{"compound": "In6PN5", "space_group": "P31m", "method": "PET-OMAD-S (machine-learned potential)", "compression modulus [GPa]": 115}
{"compound": "ScInAlGaO6", "space_group": "R3", "method": "GGA-PBEsol", "conduction-band effective mass [m_0]": 0.34}
{"compound": "Al4As3P", "space_group": "P-43m", "method": "GGA-PBE", "formation energy from the elements [eV per atom]": -0.52}
{"compound": "ScSn2BiO6", "space_group": "Imm2", "system": "at 4 GPa", "method": "GGA-PBE", "conduction-band effective mass [m_0]": 0.69}
{"compound": "spinel Sc2MnS4", "system": "uniaxially strained by +1.6% along [001]", "method": "AM05+U", "largest local magnetic moment (spin contribution) [μB]": 4.524, "experiment": "unstrained Sc2MnS4 (cubic spinel, Fd-3m): ordered moment = 5.27 μB (single crystal, for Mn, 1.38 K, single-crystal neutron diffraction refinement)"}
{"compound": "Al5Sb4As", "space_group": "I-4", "method": "PET-MAD-S 1.6+D3(BJ) (machine-learned potential)", "remark": "without LO-TO splitting", "highest phonon wavenumber at q = 0 (without LO–TO splitting) [1/cm]": 333}
{"compound": "GeSnSe4", "system": "two-dimensional crystal", "method": "PBE+D3(BJ)", "ionization potential [eV]": 5.94}
{"compound": "Mg2Zn3O5", "space_group": "R3m", "method": "GGA-PBE", "cell volume per atom [Å^3/atom]": 12.3}
{"compound": "wurtzite GaN", "space_group": "P63mc", "method": "HSE06@PBE", "calculated band gap [eV]": 2.92, "experiment": "band gap = 3.4 eV (2H)"}
{"compound": "Sc2Ga2YN5", "space_group": "I-4m2", "method": "DFT-LDA", "remark": "doubtful: it includes the strain energy of another functional's geometry", "formation energy from the elements [eV per atom]": -1.42}
{"compound": "Hf2ZrSe4Te2", "space_group": "C2/m", "method": "PBE+D3(BJ)", "DOS near EF (about ±0.2 eV) [states/eV per atom]": 0.175}
{"compound": "AgAl3", "space_group": "Cmmm", "system": "+0.8% uniaxial strain along [010]", "method": "GGA-PBEsol", "DOS near EF (about ±0.2 eV) [states/eV per atom]": 0.349}
{"compound": "ScAl5N6", "space_group": "R3", "method": "SevenNet-l3i5 (machine-learned potential)", "remark": "without LO-TO splitting", "highest phonon wavenumber at q = 0 (without LO–TO splitting) [1/cm]": 751}
{"compound": "GaLuO3", "space_group": "R3", "system": "same cell size and shape as GaScO3", "method": "PET-MAD-S 1.6 (machine-learned potential)", "compression modulus [GPa]": 209}
{"compound": "SnSi3O8", "space_group": "P-4m2", "method": "GGA-PBEsol", "formation energy from the elements [eV per atom]": -2.40}
{"compound": "TiNbNi2Si4", "space_group": "P2/m", "method": "GGA-PBE", "DOS near EF (about ±0.2 eV) [states/eV per atom]": 0.548}
{"compound": "WMoSe4", "space_group": "Pm", "method": "optB88-vdW", "cell volume per atom [Å^3/atom]": 21.6}
{"compound": "SiPd", "space_group": "F-43m", "method": "PET-OMAD-S (machine-learned potential)", "C11 [GPa]": 109.2, "C12 [GPa]": 104.8, "C44 [GPa]": -0.37}
{"compound": "Na3Cu2", "space_group": "P4/mmm", "system": "under 2 GPa pressure", "method": "GGA-PBEsol", "a [angstrom]": 3.585, "c-axis lattice parameter [angstrom]": 15.74, "ρ [g cm⁻³]": 3.220, "mean distance to the closest neighbouring atom [angstrom]": 2.749, "mean radius of the first coordination shell around the copper site [angstrom]": 2.848}
{"compound": "CoFe", "space_group": "P-6m2", "method": "DFT-LDA", "cell volume per atom [Å^3/atom]": 9.6, "experiment": "CoFe (Pm-3m): volume = 11.66 Å³/atom (diffraction)"}
{"compound": "W2MoO9", "space_group": "Cmmm", "system": "(001)-plane biaxial strain: -3%", "method": "PW91", "calculated lowest direct band-gap energy E_dir [eV]": 1.101}
{"compound": "wurtzite BP", "space_group": "P63mc", "system": "at 2.5 GPa", "method": "DFT-LDA", "a [angstrom]": 3.146, "c-axis lattice parameter [angstrom]": 5.221, "ρ [g cm⁻³]": 3.102, "mean distance to the closest neighbouring atom [angstrom]": 1.932, "minimum distance from P to its nearest neighbors [angstrom]": 1.932, "maximum first-shell bond length around phosphorus [angstrom]": 1.952, "experiment": "BP (sphalerite, F-43m) at ambient pressure: density = 2.97 g/cm³ (theoretical (X-ray) density)"}
{"compound": "ZrTi2N3", "space_group": "I4/mmm", "system": "(001)-plane biaxial strain: +2%", "method": "GGA-PBEsol", "cell volume per atom [Å^3/atom]": 10.6}
{"compound": "InGaO3", "space_group": "R32", "method": "GGA-PBE", "static dielectric constant κ": 15.8}